DFT results

When GaAlN2 (P4/mmm) (+3% uniaxial strain along [100], other dimensions held) is calculated with r2SCAN meta-GGA, the mean nearest-neighbour distance is 2.070 angstrom, the smallest first-neighbour distance of gallium is 2.070 angstrom and the longest Ga–X distance (X = first-shell neighbor) is 2.099 angstrom.
When 2H-WSe2 (P63/mmc) (+2.25% shear strain between [1-100] and [11-20]) is calculated with rVV10, the strain energy is 2.334 meV/atom and the shear component of the stress tensor is 1.555 GPa.
When LiCuGa2Se4 (I-4) is calculated with rev-vdW-DF2, the mean atomic volume is 23.1 Å3/atom.
When MgSc3Pd2 (P4/mmm) is calculated with r2SCAN meta-GGA, the D(E) averaged from about 0.2 eV below to about 0.2 eV above EF is 0.713 states/eV per atom.
We ran optB88-vdW on t-Se (+0.75% [1-100] uniaxial strain) (remark: doubtful: it relaxed to a cell whose proportions differ from the given one's by over 8%) and found that its mean atomic volume is 27.0 Å3/atom. When unstrained Se (P3221) is measured, the volume is 27.10 Å³/atom (diffraction).
When Ge2Si (P3m1) is calculated with DFT (PBEsol), the theoretical band-gap energy is 0.43 eV.
When MgAl2O4 spinel (Fd-3m) (-0.8% uniaxial strain along [110]) is calculated with PET-MAD-S 1.6 (machine-learned potential), the strain energy is 0.557 meV/atom and the uniaxial stress σ (positive in tension) is -2.321 GPa.
When Ca2MgIn3Zn6 (I4mm) is calculated with PET-OMAD-S (machine-learned potential), the mean atomic volume is 20.4 Å3/atom.
We ran r2SCAN meta-GGA on Hf2ZrVN4 (P3m1) and found that its phonon-limited basal-plane resistivity at 300 K is 128.2 uOhm cm, its phonon-limited electrical resistivity ρc at 300 K is 57.45 uOhm cm, its electron-phonon mass enhancement parameter λ is 0.817 and its conduction-electron mean free path at 300 K is 2.035 nm.
When LiCaP (P4/nmm) is calculated with DFT (PBEsol) (remark: doubtful), the directionally averaged hole effective mass (harmonic mean) is 0.396 mₑ.
We ran rVV10 on ordered In2S0.5Se1.5Te (R3m) (lattice fixed to that of Sb4SSe3Te2) and found that its D(E) averaged from about 0.2 eV below to about 0.2 eV above EF is 0.285 states/eV per atom.
We ran DFT (PBEsol) on Nb3CuRh2 (C2/m) and found that its D(E) averaged from about 0.4 eV below to about 0.4 eV above EF is 0.869 states/eV per atom, its highest zone-center phonon frequency of the computed cell is 260.1 1/cm and its energy of mixing ΔE_mix (reference states: NbRh and NbCu, both in space group P2/m) is -3.227 meV/atom.
When CaPt3Cu2 (P6/mmm) (on the lattice of BaPt3Cu2) is calculated with r2SCAN meta-GGA, the mean nearest-neighbour distance is 2.696 angstrom and the mean Ca-site bond distance (CN = 18) is 3.354 angstrom.
When Zn3InO4 (I-42m) is calculated with r2SCAN+rVV10 (remark: doubtful: it includes the strain energy of another functional's geometry), the enthalpy of formation is -1.55 eV/atom.
When ScGaN2 (R-3m) (-1% uniaxial strain along [0001]) is calculated with DFT (PBEsol) (remark: without LO-TO splitting), the highest optical phonon frequency at Γ is 642 1/cm.
We ran r2SCAN meta-GGA on BeMg3Te4 (Cm) (-1% [010] uniaxial strain) and found that its mean atomic volume is 30.6 Å3/atom.